DFT results

B<sub>2</sub>NP (No. 25)
functional: LDA
remark: doubtful: it includes the strain energy of another functional's geometry
formation energy: -0.4 eV atom⁻¹

AgAlTe<sub>2</sub> (No. 122)
functional: PBE+SOC
reciprocal of the direction-averaged inverse hole effective mass: 0.181 m_0

O<sub>4</sub>SiSn (No. 65)
functional: PBE
remark: without LO-TO splitting
ω<sub>max</sub>(Γ): 802 1/cm

Cd<sub>2</sub>Hg<sub>2</sub>SeTe<sub>3</sub> (No. 8)
functional: PBE
formation energy: -0.3 eV atom⁻¹

LaRu3Pb2 (P6/mmm), at 3 GPa
functional: PBEsol
volume: 20 Å³ per atom

CPbSnTi (No. 156)
functional: PBEsol
average DOS within approximately ±0.4 eV of the Fermi level: 0.591 states/eV per atom

willemite-II N<sub>4</sub>Si<sub>3</sub> (No. 220), -0.5% biaxial strain parallel to (111)
functional: PBE
remark: doubtful
reciprocal of the direction-averaged inverse hole effective mass: 1.341 m_0

HfTe2 (P-3m1)
functional: revTPSS
remark: doubtful
avg. Fermi velocity v<sub>F</sub>: 5.191 10⁵ m/s

VSnS4 (C2/m)
functional: LDA
volume: 19 Å³ per atom

F<sub>4</sub>Pb (No. 139)
functional: PBE+D3(BJ)
remark: without LO-TO splitting
ω<sub>max</sub>(Γ): 572 1/cm

BaNb<sub>3</sub>O<sub>6</sub> (No. 160)
functional: r2SCAN
volume: 12 Å³ per atom
experiment: volume = 13.19 Å³/atom (diffraction)

AlLa<sub>2</sub>O<sub>6</sub>Sc (No. 123)
functional: SevenNet-l3i5 (machine-learned potential)
volume: 12 Å³ per atom